Simulation summary

Q: What does BEEF-vdW give for BaTl2S2 in R-3m?
A: The average volume per atom is 35 Å³/atom.

Task: estimate the rVV10 result for monoclinic RhPoBr in C2/m, no. 12.
Answer: average volume per atom 27 Å³/atom

Q: What does r2SCAN give for trigonal Cu2Al3 in P-3m1, no. 164?
A: The average volume per atom is 15 Å³/atom.

Q: What does PET-MAD-S 1.6 (machine-learned potential) give for orthorhombic Sn2PbMg2Se2Te3 in Immm, no. 71?
A: The average volume per atom is 29 Å³/atom.

Q: What does PBEsol give for cubic Ti6Ga2Se in Fm-3m, no. 225?
A: The average volume per atom is 17 Å³/atom.

Q: What does r2SCAN+rVV10 give for cubic FeSeS in P213, no. 198?
A: The average volume per atom is 14 Å³/atom.

Task: estimate the r2SCAN result for InAl3Sb2As2 in P1.
Answer: average volume per atom 27 Å³/atom

Q: What does PET-MAD-S 1.6 (machine-learned potential) give for tetragonal RuZn3 in I4/mmm, no. 139?
A: The average volume per atom is 13 Å³/atom.
Experiment gives it a volume of 13.80 Å³/atom (293 K, diffraction).

Task: estimate the r2SCAN+rVV10 result for tetragonal Zr3Fe2Cu in P4/mmm, no. 123.
Answer: average volume per atom 16 Å³/atom

Q: What does r2SCAN give for tetragonal HfMoN in P4/nmm, no. 129?
A: The average volume per atom is 13 Å³/atom.

Task: estimate the PBEsol result for rhombohedral KLaSSe in R3m, no. 160.
Answer: average volume per atom 30 Å³/atom

Q: What does PBEsol give for cubic Nb4VMo3Cr16 in P-43m, no. 215?
A: The average volume per atom is 13 Å³/atom.

Task: estimate the r2SCAN result for BaRh2In5 in Immm.
Answer: average volume per atom 24 Å³/atom

Q: What does SevenNet-l3i5 (machine-learned potential) give for cubic HfZrIrCo in F-43m, no. 216 (remark: not the ground state)?
A: The average volume per atom is 17 Å³/atom.

Task: estimate the r2SCAN result for orthorhombic Ir5Rh4 in Immm, no. 71.
Answer: average volume per atom 14 Å³/atom

Q: What does r2SCAN give for tetragonal Mg3ZnO4 in P4/nmm, no. 129?
A: The average volume per atom is 9 Å³/atom.

Q: What does MACE-MPA-0 (machine-learned potential) give for Cr4N in Fdd2?
A: The average volume per atom is 11 Å³/atom.

Q: What does EAM (force field) give for tetragonal Zr4CoPt in I422, no. 97?
A: The average volume per atom is 20 Å³/atom.

Q: What does r2SCAN give for trigonal Ni2In2Bi in P3m1, no. 156?
A: The average volume per atom is 19 Å³/atom.

Task: estimate the PBEsol result for orthorhombic Hf2InB2 in Cmmm, no. 65.
Answer: average volume per atom 14 Å³/atom

Task: estimate the r2SCAN result for orthorhombic BaAuGe2 in Cmcm, no. 63.
Answer: average volume per atom 25 Å³/atom

Q: What does r2SCAN give for YCu4As2 in P42/mnm?
A: The average volume per atom is 15 Å³/atom.

Task: estimate the r2SCAN+rVV10 result for B2 ScIr in Pm-3m, no. 221.
Answer: average volume per atom 16 Å³/atom
Measurements on ScIr (Pm-3m) find a volume of 16.48 Å³/atom (diffraction).

Q: What does r2SCAN+D3(BJ) give for monoclinic Ti3Se4STe in Cm, no. 8?
A: The average volume per atom is 22 Å³/atom.